compound, symmetry, system, method, remark, highest zone-center phonon [cm⁻¹], measured
KAuSe2, "P4/mbm, tetragonal", "-3% biaxial strain in the (100) plane, other dimensions held", PET-MAD-S 1.6 (machine-learned potential), without LO-TO splitting, 231, unstrained KAuSe2 (P4/mbm): highest zone-centre phonon 231 cm⁻¹ (far-infrared absorption)